Simulation summary

Within DFT-r2SCAN, O<sub>6</sub>RuZr<sub>2</sub> in P1, No. 1 is found to have a volume per atom of 11.5 Å3/atom.
Within DFT-PBEsol, Co<sub>2</sub>Cu<sub>4</sub>K<sub>2</sub>S<sub>5</sub> in I4/mmm, No. 139 is found to have a bulk modulus B<sub>0</sub> of 56 GPa.
Within PBEsol+DMFT at 600 K with a fixed double counting, LaNi<sub>2</sub>Pt<sub>3</sub> in P6/mmm, No. 191 (double counting: fixed, kelvin: 600) is found to have a smaller of the magnetic-ion shares of the valence and conduction band edge states in DMFT, taken as 0 when no gap exists or a wide band sets it of 0.00 %.
Cr<sub>2</sub>GeHfSe<sub>6</sub> in Fdd2, No. 43 was studied in DFT-r2SCAN, where its volume per atom equals 22.9 Å3/atom.
Within DFT-HSE06, zirconium dioxide in Cmcm, No. 63 is found to have a calculated minimum direct band gap of 4.67 eV and a calculated band gap in the presence of spin-orbit coupling of 4.67 eV. Experiment gives ZrO2 (monoclinic, P21/c) a smallest direct gap of 5.3 eV (electron energy loss spectroscopy). Experiment gives ZrO2 (phase not stated) a band gap of 5.8 eV.
AuMoN in P4mm was studied in DFT-r2SCAN, where its volume per atom equals 13.9 Å3/atom.
the NZr<sub>3</sub>(100) surface in Pnma, No. 62 was studied in DFT-r2SCAN, where its surface energy per unit area equals 2.16 J/m^2.
Mn<sub>3</sub>N<sub>4</sub>Re in P-43m, No. 215 was studied in DFT-r2SCAN (remark: the magnetic order is undecided), where its maximum local moment m<sub>max</sub> equals 3.52 μ_B, its magnetization equals 0.00 T and its magnitude of the spin polarisation P at the Fermi energy equals 0.00 %.